Simulation summary

(100) tetragonal SrVCoP₂ surface [I-4m2, No. 119], 5.7 Å film; DFT-r2SCAN; calculated E_gap 0.00 eV
SrGeF, (11-20) surface slab, about 8 Å thick (on the ordered crystal's own axes), with Sn for the outermost Ge; DFT-PBEsol; valence band maximum below the vacuum level 3.57 eV
(010) monoclinic Sr₂Au₃Ag surface [Cm, No. 8], 9.4 Å film; r2SCAN+SOC; average DOS within approximately ±0.2 eV of the Fermi level 0.368 states/eV per atom
MgY3N [R-3c], (10-10) surface, 3.9 Å film; DFT-PBEsol; surface energy per unit area 1.17 J m⁻²
Ti5InGa2 [I4/mcm]; DFT-HSE06; average DOS within approximately ±0.4 eV of the Fermi level 0.834 states/eV per atom
SnSi6 [Cm], neutral Sn vacancy (site 1 of 2), 42-atom cell, Sn-rich; DFT (LDA) (remark: doubtful: it includes the strain energy of another functional's geometry); energy of formation 2.62 eV
(11-20) rhombohedral Ba₂NiZn surface [R3m, No. 160], 6.5 Å film; WC; average DOS within approximately ±0.2 eV of the Fermi level 0.674 states/eV per atom
ZrCuSiAs-type LaZnAsO [P4/nmm, No. 129]; DD-r2SCANH; calculated largest gap near E_F 1.532 eV; calculated highest occupied to lowest unoccupied eigenvalue gap 1.532 eV [lab value: band gap = 1.5 eV (tetragonal ZrCuSiAs-type, quoted from earlier work)]
monoclinic ordered Mg₀.₃₇₅Cd₀.₂₅Zn₀.₃₇₅S [Pm, No. 6], Sb on the Mg site (Sb_Mg) (site 3 of 3), 1 in 6; DFT-PBEsol (remark: doubtful); net spin magnetization integrated over the cell 0.333 μB; maximum local spin moment 0.089 μB
(100) tetragonal ordered Ga₀.₈Al₀.₂Sb surface [I-4, No. 82], 19.4 Å film; WC; electron affinity 3.94 eV
SrCaRu2Ge2 [P4mm], neutral Ca-on-Sr antisite, 24-atom cell, from the pure elements; optB88-vdW (remark: doubtful: it includes the strain energy of another functional's geometry); energy of formation -0.08 eV
Fe2CoAl [F-43m], Ge substituting for Al, 1 in 8; DFT-PBEsol; ΔE_sub 0.10 eV
TiAl3-type HfGa₃, In on the Ga site (In_Ga) (site 2 of 2), 1 in 27; DFT-HSE06; average DOS within approximately ±0.4 eV of the Fermi level 0.223 states/eV per atom
trigonal CsCu₃S₂ [P-3m1, No. 164], Cl on the S site (Cl_S), 1 in 12; AM05 (remark: doubtful: it includes the strain energy of another functional's geometry); ΔE_sub 1.51 eV
(010) orthorhombic Ba₂CaF₆ surface [Immm, No. 71], 11.9 Å film; r2SCAN-L (remark: doubtful: it includes the strain energy of another functional's geometry); surface energy per unit area 1.31 J m⁻²
orthorhombic Sc₂SSe₂ [Immm, No. 71]; TM (remark: doubtful: it includes the strain energy of another functional's geometry); formation enthalpy -1.83 eV/atom